- AlB2P3 (P3m1), under an applied pressure of 8 GPa: r2SCAN meta-GGA volume 13.6 A^3/atom
- Ta5VCN5 (P3m1): r2SCAN meta-GGA mean density of states in a window of roughly ±0.4 eV centred on E_F 0.278 states/eV per atom
- ordered In0.25Ga0.5Al0.25As (Amm2): HSE06 hybrid DFT computed band gap 1.22 eV
- CaLaAgTe3 (P21/m): HSE06 hybrid DFT computed minimum direct band gap 1.496 eV
- Pd2Cu2InSn (I4mm), biaxially strained by +0.8% in the (110) plane: PBEsol+SOC mean density of states in a window of roughly ±0.2 eV centred on E_F 0.403 states/eV per atom
- Mn4Fe (I4/m), at 6 GPa: DFT (PBEsol) (remark: without LO-TO splitting) ω_max(Γ) 310 cm-1
- Zn2SnPbSb4 (I-4): r2SCAN+SOC mean density of states in a window of roughly ±0.2 eV centred on E_F 0.057 states/eV per atom
- Ca6Pd2SbAu3 (Immm): DFT (PBEsol) mean density of states in a window of roughly ±0.4 eV centred on E_F 0.425 states/eV per atom, G_Hill 23.69 GPa, modulus of elasticity (Hill average) 62.25 GPa, highest Gamma-point phonon wavenumber of the calculated cell 217.3 cm-1, mixing enthalpy with respect to Fm-3m Ca2PdAu and Fm-3m Ca2SbAu 20.41 meV per atom, Hill-averaged Poisson ratio 0.314
- VNbWC3 (I4mm), +1.5% uniaxial strain along [100], other dimensions held: SCAN+rVV10 mean density of states in a window of roughly ±0.2 eV centred on E_F 0.459 states/eV per atom
- delafossite AgAlO2 (R-3m), -1% biaxial strain in the (0001) plane: LAK volume 11.2 A^3/atom [measured: unstrained AgAlO2 (P63/mmc): volume = 11.09 Å³/atom (diffraction)]
- Zr2MoAu (P4/mmm): PET-MAD-S 1.6 (machine-learned potential) formation energy per atom -0.40 eV/atom
- ordered Cd0.25Zn0.75Se (P-4m2), biaxially strained by +1.5% in the (110) plane: r2SCAN meta-GGA volume 24.4 A^3/atom
- Hf2Mo3Pt (R-3m): HSEsol volume 17.1 A^3/atom
- CaPdAu4 (Amm2): DFT (PBEsol) mean density of states in a window of roughly ±0.4 eV centred on E_F 0.283 states/eV per atom, highest Gamma-point phonon wavenumber of the calculated cell 209.8 cm-1
- Nb2Al3 (P4/m), fixed Zr2Al3 cell: r2SCAN meta-GGA resistivity ρ at 300 K 49.8 μΩ-cm
- SrSc2TiO6 (P-3m1), fixed SrSc2HfO6 cell: ωB97X computed minimum direct band gap 8.428 eV
- CaNi4O8 (R-3m): DFT (PBEsol) volume 11.7 A^3/atom
- Ba2CaSbBr2Cl (P4/mmm), fixed Sr2CaSbBr2Cl cell: HSE06 hybrid DFT computed minimum direct band gap 1.149 eV
- ordered Hf0.5Zr0.5TiAs (I4mm), under an applied pressure of 10 GPa: MACE-MPA-0 (machine-learned potential) volume 16.4 A^3/atom
- Sr3OS2 (P-3m1): SevenNet-0 (machine-learned potential) c44 37.55 GPa, Hill-averaged Poisson ratio 0.298, longitudinal sound velocity v_l (polycrystalline) 5.052 km s⁻¹, polycrystalline shear wave velocity 2.708 km s⁻¹, Debye temperature from elastic constants 311.1 K
- LaCo2Sb2 (Fmmm): HSE12s (remark: doubtful: it relaxed to a cell whose proportions differ from the given one's by over 8%) magnetic moment per atom 0.81 μB per atom
- Li2YGaTe4 (I-4): r2SCAN meta-GGA (remark: without LO-TO splitting) ω_max(Γ) 303 cm-1
- Ta6CN5 (P-6m2): DFT (PBEsol) (remark: without LO-TO splitting) ω_max(Γ) 693 cm-1
- Zr4Fe2Pd2Bi3Sb (C2): LDA+U computed minimum direct band gap 1.010 eV